Calculated properties

We ran r2SCAN+rVV10 on Ag2ZnSiO4 (space group Pc) and found that its mean atomic volume is 12.8 A^3/atom. In experiments on it, the volume is 12.98 Å³/atom (diffraction).

When ordered MgTe0.75Se0.25 (space group P-4m2) is calculated with hybrid DFT (HSE06), the total (electronic + ionic) dielectric constant is 7.2.